Q: What does DD-r²SCANH give for K substituting for Rb in RbH3O2 in Cmc21 (1 in 6)?
A: The calculated maximum bandgap in the neighbourhood of the Fermi energy is 8.474 eV and the calculated energy gap between occupied and unoccupied states is 8.474 eV.

Task: estimate the HSE06 hybrid DFT result for the neutral tellurium vacancy (site 5 of 6) in CdHg5Te6 in #156 (supercell of 36 atoms).
Answer: calculated maximum bandgap in the neighbourhood of the Fermi energy 0.255 eV and calculated energy gap between occupied and unoccupied states 0.255 eV

Q: What does DD-RSH-CAM give for S substituting for I in Rb3OI in Pm-3m (1 in 8) (remark: doubtful: the k-mesh, or the interpolation on it, may be too coarse)?
A: The calculated maximum bandgap in the neighbourhood of the Fermi energy is 2.232 eV.

Task: estimate the r2SCAN meta-GGA result for platinum replacing iridium (site 2 of 2) in SrIr2P2 in #145 (sublattice concentration 1/18).
Answer: calculated maximum bandgap in the neighbourhood of the Fermi energy 0.223 eV and calculated energy gap between occupied and unoccupied states 0.000 eV

Task: estimate the r2SCAN meta-GGA result for silver replacing strontium in BaSrTiS4 in #11 (sublattice concentration 1/4).
Answer: calculated maximum bandgap in the neighbourhood of the Fermi energy 1.771 eV and calculated energy gap between occupied and unoccupied states 0.385 eV

Q: What does r²SCANh give for carbon replacing oxygen (site 3 of 3) in SrTa4O11 in #182 (sublattice concentration 1/22)?
A: The calculated maximum bandgap in the neighbourhood of the Fermi energy is 2.406 eV, the calculated energy gap between occupied and unoccupied states is 2.406 eV and the total magnetic moment per cell is 2 μB.

Task: estimate the HSE06 hybrid DFT result for the neutral iodine vacancy (4-fold site) in Li2TlI3 in #115 (supercell of 48 atoms).
Answer: calculated maximum bandgap in the neighbourhood of the Fermi energy 3.655 eV

Task: estimate the r2SCAN meta-GGA result for P substituting for Sn in Nb2FePtSn2 in Fdd2 (1 in 8).
Answer: calculated maximum bandgap in the neighbourhood of the Fermi energy 0.686 eV and calculated energy gap between occupied and unoccupied states 0.000 eV

Task: estimate the HSE03 result for Ag2HgSnS3Se in Cm.
Answer: calculated maximum bandgap in the neighbourhood of the Fermi energy 0.641 eV and calculated energy gap between occupied and unoccupied states 0.641 eV

Experiment gives Al0.75Ga0.25N (alloy, wurtzite, P63mc) a band gap of 5.25 eV (film, 300 K, deep-UV photoluminescence).
Q: What does DD-r²SCANH give for a neutral Al-on-Ga antisite in GaAl3N4 in I-42m (40-atom cell)?
A: The calculated maximum bandgap in the neighbourhood of the Fermi energy is 5.492 eV and the calculated energy gap between occupied and unoccupied states is 5.492 eV.

Task: estimate the PBE0 result for palladium replacing lutetium in M-type LuTaO4 (sublattice concentration 1/4).
Answer: calculated maximum bandgap in the neighbourhood of the Fermi energy 3.014 eV, calculated energy gap between occupied and unoccupied states 3.014 eV, total magnetic moment per cell 1 μB and maximum spin magnetic moment on a single atom 0.629 μB

Task: estimate the HSE06 hybrid DFT result for germanium replacing carbon (site 1 of 2) in SrZnC2N4 in #11 (sublattice concentration 1/8).
Answer: calculated maximum bandgap in the neighbourhood of the Fermi energy 3.396 eV and calculated energy gap between occupied and unoccupied states 3.396 eV

Q: What does DFT-LDA give for ordered ZnS0.2Te0.1Se0.7 in #5 (intermediate pair)?
A: The calculated maximum bandgap in the neighbourhood of the Fermi energy is 1.030 eV and the calculated energy gap between occupied and unoccupied states is 1.030 eV.

When Ag2HgI4 (I-4) is measured, the band gap is 2.45 eV (nanostructure, diffuse reflectance).
Task: estimate the HSE06 hybrid DFT result for a neutral Hg-on-Ag antisite (site 1 of 2) in Ag2HgI4 in I-4 (35-atom cell).
Answer: calculated maximum bandgap in the neighbourhood of the Fermi energy 1.123 eV, calculated energy gap between occupied and unoccupied states 0.416 eV, total magnetic moment per cell 1 μB and maximum spin magnetic moment on a single atom 0.325 μB

Measurements on VCl3 (R-3) find a band gap of 2.08 eV (film, 1 layer, 4.3 K, scanning tunnelling spectroscopy).
Q: What does HSE06+D3(BJ) give for the neutral chlorine vacancy in VCl3 in #162 (supercell of 24 atoms) (remark: doubtful)?
A: The calculated maximum bandgap in the neighbourhood of the Fermi energy is 0.997 eV.

Task: estimate the HISS result for In6P2As3Sb in #5.
Answer: calculated maximum bandgap in the neighbourhood of the Fermi energy 0.847 eV and calculated energy gap between occupied and unoccupied states 0.847 eV

Task: estimate the HSE06 hybrid DFT result for fluorine replacing oxygen in MgH6Cu3O6Cl2 in #164 (sublattice concentration 1/18).
Answer: calculated maximum bandgap in the neighbourhood of the Fermi energy 1.554 eV, calculated energy gap between occupied and unoccupied states 1.554 eV, total magnetic moment per cell 8 μB and maximum spin magnetic moment on a single atom 0.773 μB

Task: estimate the HSE06 hybrid DFT result for a neutral cesium-on-rubidium antisite defect (site 1 of 3) in ordered Cs0.5Rb1.5CdSn in #6 (supercell of 32 atoms).
Answer: calculated maximum bandgap in the neighbourhood of the Fermi energy 0.605 eV and calculated energy gap between occupied and unoccupied states 0.605 eV

Task: estimate the DFT (PBEsol) result for ScIn2GaN4 in C2/m.
Answer: calculated maximum bandgap in the neighbourhood of the Fermi energy 0.909 eV and calculated energy gap between occupied and unoccupied states 0.909 eV

Experiment gives undoped InAs (zinc blende, F-43m) a band gap of 0.36 eV.
Task: estimate the r2SCAN meta-GGA result for rhenium replacing indium in cubic InAs in #216 (sublattice concentration 1/16).
Answer: calculated maximum bandgap in the neighbourhood of the Fermi energy 0.387 eV and calculated energy gap between occupied and unoccupied states 0.000 eV

In the lab, undoped BaSnO3 (cubic perovskite, Pm-3m) shows a band gap of 2.97 eV (single crystal, 300 K, STEM-EELS).
Task: estimate the r2SCAN meta-GGA result for Li substituting for Sn in cubic BaSnO3 in Pm-3m (1 in 8).
Answer: calculated maximum bandgap in the neighbourhood of the Fermi energy 2.343 eV and calculated energy gap between occupied and unoccupied states 0.000 eV

Q: What does revM11 give for VTaO4 in #109?
A: The calculated maximum bandgap in the neighbourhood of the Fermi energy is 9.286 eV, the calculated energy gap between occupied and unoccupied states is 9.286 eV and the maximum spin magnetic moment on a single atom is 1.885 μB.

In the lab, undoped TiS2 (P-3m1) shows a band gap of 0.2 eV (approximate, degenerate semiconductor).
Task: estimate the HISS result for Se substituting for S in 1T-TiS2 in P-3m1 (1 in 18).
Answer: calculated maximum bandgap in the neighbourhood of the Fermi energy 0.893 eV and calculated energy gap between occupied and unoccupied states 0.893 eV

Q: What does HSE06+D3(BJ) give for a neutral N vacancy in H2HgNCl in Pmma (40-atom cell)?
A: The calculated maximum bandgap in the neighbourhood of the Fermi energy is 1.558 eV, the calculated energy gap between occupied and unoccupied states is 0.894 eV, the total magnetic moment per cell is 1 μB and the maximum spin magnetic moment on a single atom is 0.162 μB.

As measured, undoped MgSiO3 (enstatite, Pbca) has a band gap of 8.8 eV (300 K, normal-incidence specular reflectance).
Q: What does HSE06 hybrid DFT give for Pt substituting for Si in MgSiO3 post-perovskite in Cmcm (16.7% Pt)?
A: The calculated maximum bandgap in the neighbourhood of the Fermi energy is 4.369 eV and the calculated energy gap between occupied and unoccupied states is 4.369 eV.

Q: What does BLYP+D3 give for Al2PAs in C2?
A: The calculated maximum bandgap in the neighbourhood of the Fermi energy is 1.647 eV and the calculated energy gap between occupied and unoccupied states is 1.647 eV.

Q: What does HSE06 hybrid DFT give for tellurium replacing sulfur (site 1 of 3) in Ag3AsS4 in #31 (sublattice concentration 1/16)?
A: The calculated maximum bandgap in the neighbourhood of the Fermi energy is 1.313 eV and the calculated energy gap between occupied and unoccupied states is 1.313 eV.

As measured, GeSb4Te7 (amorphous) has an optical gap of 0.5 eV (film, optical transmission).
Q: What does HSE06 hybrid DFT give for silver replacing antimony (site 2 of 2) in hexagonal GeSb4Te7 (sublattice concentration 1/12)?
A: The calculated maximum bandgap in the neighbourhood of the Fermi energy is 0.535 eV and the calculated energy gap between occupied and unoccupied states is 0.000 eV.

Q: What does HSE06 hybrid DFT give for cadmium replacing mercury (site 2 of 2) in ordered Mg0.25Hg0.5Zn0.25S in #156 (5.56% Cd-doped)?
A: The calculated maximum bandgap in the neighbourhood of the Fermi energy is 1.425 eV and the calculated energy gap between occupied and unoccupied states is 1.425 eV.

Q: What does HSE06 hybrid DFT give for sulfur replacing oxygen (site 1 of 2) in NaBaBO3 in #12 (sublattice concentration 1/24)?
A: The calculated maximum bandgap in the neighbourhood of the Fermi energy is 5.027 eV and the calculated energy gap between occupied and unoccupied states is 5.027 eV.

Task: estimate the HSE06 hybrid DFT result for phosphorus replacing tellurium (site 2 of 2) in Cu2CdSnSTe3 in #8 (sublattice concentration 1/12).
Answer: calculated maximum bandgap in the neighbourhood of the Fermi energy 0.716 eV and calculated energy gap between occupied and unoccupied states 0.000 eV

Task: estimate the HSE06 hybrid DFT result for Ba3Mn3Zn3Se8S in Cm (far pair) (remark: not the ground state).
Answer: calculated maximum bandgap in the neighbourhood of the Fermi energy 2.065 eV, calculated energy gap between occupied and unoccupied states 2.065 eV, total magnetic moment per cell 30 μB, maximum spin magnetic moment on a single atom 4.665 μB and pair binding energy (negative = bound) -0.096 eV